Computed values

crystal & space group & case & observed & method & remark & result \\
\hline
TiSe$_2$ (titanium(IV) selenide) & R$\bar{3}$m & +2.4% biaxial strain in the (0001) plane & unstrained TiSe2 (P-3m1): volume = 21.80 Å³/atom (diffraction) & r²SCAN+D3(BJ) & - & V/N 23.3 Å³ per atom \\
SbNiF$_6$ & R$\bar{3}$ & at 3 GPa & - & LDA (VWN) & - & net spin moment 0.16 μB/atom \\
WNb & Cmme & - & - & PBEsol & - & V/N 16.5 Å³ per atom \\
Ag (elemental silver) & - & -1.5% biaxial strain in the (110) plane & - & PBEsol & doubtful & E$_{strain}$ 4.149 meV/atom \\
MnNi5Zn6 & Immm & - & - & SevenNet-0 (machine-learned potential) & - & ΔH$_f$ -0.19 eV atom⁻¹ \\
PbSi8C & R3m & - & - & PBEsol & doubtful & DOS within ~0.2 eV of E$_F$ 0.177 states/eV per atom \\
PtFe$_2$ & C2/m & at 9 GPa & - & r²SCAN & - & net spin moment 2.01 μB/atom \\
AgCu$_7$ & P$\bar{6}$m2 & +0.75% biaxial strain in the (10-10) plane & - & EAM (force field) & - & E$_{strain}$ 0.791 meV/atom; mean biaxial stress (tension positive) 1.327 GPa \\
VCo3B2 & P6/mmm & - & - & RPA@PBEsol & doubtful: it includes the strain energy of another functional's geometry & ΔH$_f$ -0.15 eV atom⁻¹ \\
CdAl2O4 & P-42m & - & - & r²SCAN & - & V/N 13.1 Å³ per atom \\
ZnCr$_2$N & P6$_3$/mmc & - & - & LDA & - & V/N 10.3 Å³ per atom \\
ordered Sn$_{0.5}$Ge$_{0.5}$Se$_{0.5}$Te$_{0.5}$ & R3m & +1% biaxial strain in the (10-10) plane & - & mBEEF & - & E$_{strain}$ 0.828 meV/atom; mean biaxial stress (tension positive) 0.620 GPa \\
CaFr$_4$P$_2$ & R$\bar{3}$m & - & - & r²SCAN & - & DOS within ~0.2 eV of E$_F$ 0.788 states/eV per atom; shear modulus (VRH average) 3.61 GPa; modulus of elasticity (Hill average) 9.80 GPa; elastic stiffness coefficient c$_{11}$ 17.28 GPa; elastic stiffness coefficient c$_{12}$ 7.67 GPa; elastic stiffness coefficient c$_{13}$ 6.85 GPa \\
Cs2Ba2PAs & P4mm & - & - & MACE-MPA-0 (machine-learned potential) & - & shear modulus (VRH average) 6.72 GPa; modulus of elasticity (Hill average) 17.13 GPa; elastic stiffness coefficient c$_{11}$ 23.77 GPa; elastic stiffness coefficient c$_{12}$ 2.12 GPa; elastic stiffness coefficient c$_{13}$ 8.31 GPa; elastic stiffness coefficient c$_{33}$ 32.78 GPa \\
Be$_2$F$_3$I & Cm & +1% uniaxial strain along [010] & - & rev-vdW-DF2 & - & V/N 19.1 Å³ per atom \\
InSr$_4$Si$_3$ & Pmm2 & - & - & MACE-MPA-0 (machine-learned potential) & - & shear modulus (VRH average) 24.57 GPa; modulus of elasticity (Hill average) 61.34 GPa; Voigt-Reuss-Hill Poisson ratio ν$_{VRH}$ 0.248; speed of sound (longitudinal, polycrystalline) 4.376 km/s; aggregate shear-wave velocity V$_S$ 2.532 km/s; θ$_D$ from elastic constants 270.0 K \\